DFT results

DFT-r2SCAN predicts that orthorhombic BiMg₂InN₄ (space group No. 31) has a formation energy of -0.2 eV per atom.
DFT-r2SCAN predicts that tetragonal ordered CaSn₀.₅Ge₀.₅N₂ (space group No. 121) has a formation energy of -0.5 eV per atom.
DFT-r2SCAN predicts that Sc6Se5 (space group C2/m) has a formation energy of -1.6 eV per atom.
DFT-r2SCAN gives L21 Co₂MnSi a formation energy of -0.5 eV per atom. Measurements on it find a formation enthalpy of -169.6 kJ/mol, or -0.4394 eV/atom (powder, 298 K, high-temperature direct synthesis calorimetry).
DFT-r2SCAN predicts that HfZr3O8 (space group P1) has a formation energy of -3.7 eV per atom.
DFT-HSE06 gives tetragonal Sc₂MoO₆ (space group No. 136) a formation energy of -2.9 eV per atom.
DFT-r2SCAN gives trigonal Ba₇Al₁₃ (space group No. 164) a formation energy of -0.3 eV per atom.
r2SCAN+rVV10 predicts that monoclinic CsCu₃TiSe₄ (space group No. 3) has a formation energy of -0.9 eV per atom.
r2SCAN+U predicts that monoclinic In₃MoO₇ (space group No. 4) has a formation energy of -1.9 eV per atom.
r2SCAN+rVV10 gives monoclinic AgS (space group No. 12) a formation energy of 0.1 eV per atom.
DFT-PBEsol predicts that tetragonal TiCuSiAs (space group No. 129) has a formation energy of -0.5 eV per atom.
DFT-r2SCAN gives SrTeO3 (space group P21/c) a formation energy of -2.1 eV per atom.